Calculations on BaCu<sub>2</sub>S<sub>2</sub>(100) surface (space group I4<sub>1</sub>/amd) with DFT-r2SCAN yield an E<sub>surf</sub> of 0.37 J/m2.
With DFT-r2SCAN, we obtain for Ti<sub>7</sub>Ge (space group Ama2) a total magnetic moment per atom of 0.04 Bohr magnetons per atom.
Calculations on CaAgCoF6 (space group P-1) with r2SCAN+U yield a total magnetic moment per atom of 0.00 Bohr magnetons per atom.
Calculations on Zr<sub>8</sub>MnRu<sub>3</sub>O<sub>2</sub> (space group R-3m) with DFT-r2SCAN yield a mean atomic volume of 16.9 Å³ per atom.
Calculations on KMgAlIrO6 (space group P312) with r2SCAN+rVV10 yield a formation energy from the elements of -1.99 eV/atom.
Calculations on Be<sub>6</sub>AsP<sub>3</sub> (space group I4<sub>1</sub>md) with DFT-r2SCAN yield a mass per unit volume of 2.71 g cm⁻³, an E<sub>hull</sub> (compound itself excluded from the hull) of 5 meV atom⁻¹ and an energy of cohesion of 3.87 eV/atom.
With r2SCAN+U, we obtain for Mg<sub>3</sub>RuO<sub>5</sub> (space group Cmme) a maximum local magnetic moment of 1.22 μB, a volume magnetization μ<sub>0M</sub> of 0.00 T and an energy of the lowest non-ferromagnetic order relative to the ferromagnetic state of -6 meV per magnetic atom.
With DFT-r2SCAN, we obtain for TiTa<sub>7</sub>Fe<sub>4</sub>Ir<sub>6</sub>Sn<sub>8</sub> (space group Pmm2) a mass per unit volume of 12.74 g cm⁻³, an E<sub>hull</sub> (compound itself excluded from the hull) of 43 meV atom⁻¹, an energy of cohesion of 6.11 eV/atom and a density of states at the Fermi level of 0.19 per eV per atom.
With DFT-r2SCAN, we obtain for Li2Sc3Ti2Ga3H8 (space group P4/mmm) a mean atomic volume of 10.7 Å³ per atom.
With DFT-r2SCAN, we obtain for Nb<sub>2</sub>Mn<sub>3</sub>Ge (space group P6<sub>3</sub>/mmc) a total magnetic moment per atom of 0.00 Bohr magnetons per atom.
Calculations on Ir<sub>2</sub>OsO<sub>6</sub> (space group Pnnm) with DFT-r2SCAN yield a total magnetic moment per atom of 0.00 Bohr magnetons per atom.
With DFT-PBEsol, we obtain for ScCo2Be2 (space group I4/mmm) a mass per unit volume of 5.18 g cm⁻³, an E<sub>hull</sub> (compound itself excluded from the hull) of 193 meV atom⁻¹ and a density of states at the Fermi level of 0.69 per eV per atom.
Calculations on In4B (space group P4/mmm) with DFT-r2SCAN yield a total magnetic moment per atom of 0.00 Bohr magnetons per atom.
With DFT-r2SCAN, we obtain for ZnW2O5 (space group Pbca) a mass per unit volume of 9.52 g cm⁻³, an E<sub>hull</sub> (compound itself excluded from the hull) of 59 meV atom⁻¹, an energy of cohesion of 5.90 eV/atom and a density of states at the Fermi level of 0.09 per eV per atom.
Calculations on TaCrMnC2P (space group P63mc) with DFT-r2SCAN yield a total magnetic moment per atom of 0.78 Bohr magnetons per atom.
Calculations on Mn2NiAu (space group I4/mmm) with DFT-r2SCAN yield a maximum local magnetic moment of 3.99 μB, a volume magnetization μ<sub>0M</sub> of 0.00 T, a Fermi-level spin polarization magnitude of 0.00 % and an energy of the lowest non-ferromagnetic order relative to the ferromagnetic state of -51 meV per magnetic atom.
Calculations on BaPd<sub>4</sub>Sn<sub>12</sub> (space group Im-3) with r2SCAN+DMFT at 600 K with a fixed double counting yield a magnetic-ion contribution to the states at the poorer edge of the DMFT gap (0 if there is no gap or a wide band sets it) of 0.00 %.
Calculations on TiMn4Al3 (space group R-3m) with DFT-r2SCAN yield a bulk modulus K of 97 GPa.
Calculations on Y4RuPt6Ge6 (space group Im-3m) with DFT-r2SCAN yield a mass per unit volume of 11.38 g cm⁻³, an E<sub>hull</sub> (compound itself excluded from the hull) of 12 meV atom⁻¹, an energy of cohesion of 5.71 eV/atom and a density of states at the Fermi level of 0.38 per eV per atom.
With r2SCAN+rVV10, we obtain for MgZr2SnO6 (space group Pc) a mass per unit volume of 5.36 g cm⁻³, an E<sub>hull</sub> (compound itself excluded from the hull) of 72 meV atom⁻¹ and an energy of cohesion of 6.54 eV/atom.
Calculations on B19 WIr with a learned potential, at 300 K with vibrations, on a structure that the potential relaxed and DFT didn't yield a vibrationally corrected equilibrium volume at 300 K (machine learning interatomic potential) of 14.79 Å³ per atom. Experiment gives it a volume of 14.78 Å³/atom (diffraction).
With DFT-r2SCAN, we obtain for BaMnSc2S5 (space group P63/mmc) a total magnetic moment per atom of 0.00 Bohr magnetons per atom.
With r2SCAN+rVV10, we obtain for NbFe<sub>2</sub>(110) surface (space group Fd-3m) an E<sub>surf</sub> of 3.02 J/m2.
Calculations on Cr<sub>5</sub>B<sub>2</sub>As (space group I4/mcm) with DFT-r2SCAN yield a maximum local magnetic moment of 1.83 μB, a volume magnetization μ<sub>0M</sub> of 0.00 T and a Fermi-level spin polarization magnitude of 0.00 %.
Calculations on YAg<sub>3</sub>PdO<sub>4</sub> (space group P3) with DFT-r2SCAN yield a calculated electronic band gap of 0.00 eV.
With DFT-r2SCAN, we obtain for AgZn<sub>2</sub>InS<sub>4</sub> (space group I-42m) a rigidity modulus of 23 GPa and an elastic modulus of 63 GPa.
With r2SCAN+rVV10, we obtain for In2SnO4 (space group P21/c) a mass per unit volume of 6.66 g cm⁻³, an E<sub>hull</sub> (compound itself excluded from the hull) of 46 meV atom⁻¹ and an energy of cohesion of 4.62 eV/atom.
Calculations on MgAl2S4 (space group I-4) with r2SCANh yield a formation energy from the elements of -1.43 eV/atom.
With r2SCAN+U, we obtain for Fe<sub>3</sub>AsO<sub>6</sub> (space group R3) a mass per unit volume of 3.43 g cm⁻³ and an E<sub>hull</sub> (compound itself excluded from the hull) of 218 meV atom⁻¹.
With DFT-r2SCAN, we obtain for V3Fe3Sn4 (space group Cm) (remark: the magnetic order is undecided) a total magnetic moment per atom of 0.00 Bohr magnetons per atom.
Calculations on CoZn (space group P4/nmm) with DFT-r2SCAN yield a total magnetic moment per atom of 0.88 Bohr magnetons per atom.
Calculations on KBaNb2O6 (space group Fm-3m, no. 225) with DFT-r2SCAN yield a mass per unit volume of 5.73 g cm⁻³, an E<sub>hull</sub> (compound itself excluded from the hull) of -3 meV atom⁻¹, an energy of cohesion of 6.26 eV/atom and a density of states at the Fermi level of 0.19 per eV per atom.